Computed values

barium silver sulfide (BaAg2S2) (#164) | AM05 | calculated minimum direct band gap 0.908 eV
Li4Cd2SnGeS8 (#6), at 0.5 GPa | PBE0@PBE | calculated minimum direct band gap 3.915 eV
Li2TaSbO6 (#148) | HSE06@PBE | calculated minimum direct band gap 5.095 eV
ordered In0.25Ga0.75Se (#156), constrained to the InGa3S4 lattice | DFT-HSE06 | calculated minimum direct band gap 2.193 eV
ordered Ge0.625Sn0.375 (#156), uniaxially strained by -3.6% along [0001] | PBE0 (remark: doubtful: the step to a band edge, which was taken from another method's bands, may not hold here) | calculated minimum direct band gap 0.544 eV
half-Heusler TiPtGe, uniaxially strained by +0.8% along [001] | r2SCANh | calculated minimum direct band gap 2.488 eV
Hf2SiN4 (#227) | r2SCAN0 | calculated minimum direct band gap 1.014 eV
cubic cesium hexafluoroaluminate, uniaxially strained by +0.5% along [110] | PBE0@PBE | calculated minimum direct band gap 9.600 eV
ordered InAs0.5P0.5 (#115) | DFT-HSE06 | calculated minimum direct band gap 0.648 eV
ordered Sn0.5Si0.5O2 (#3) | DFT-PBEsol | calculated minimum direct band gap 2.202 eV
Ca4PSbO (I4mm) | DFT-PBE | calculated minimum direct band gap 1.257 eV
lanthanum yttrium oxide (#164), ε_biax = +3.6% in the (0001) plane | GW (G₀W₀@PBE) | calculated minimum direct band gap 5.322 eV
ordered AlP0.5As0.5 (#31), ε_biax = +0.8% in the (001) plane | PBE+D3(BJ) | calculated minimum direct band gap 1.619 eV
trigonal Se (P3221), at 4 GPa | HSE06@PBE | calculated minimum direct band gap 0.952 eV; vs measured: Se (P3221) at ambient pressure: smallest direct gap = 1.95 eV (at an unstated temperature)
GaAl2PAs2 (#44) | DFT-PBE | calculated minimum direct band gap 1.540 eV
cubic antiperovskite lithium oxybromide | GW (G₀W₀@PBE) | calculated minimum direct band gap 6.380 eV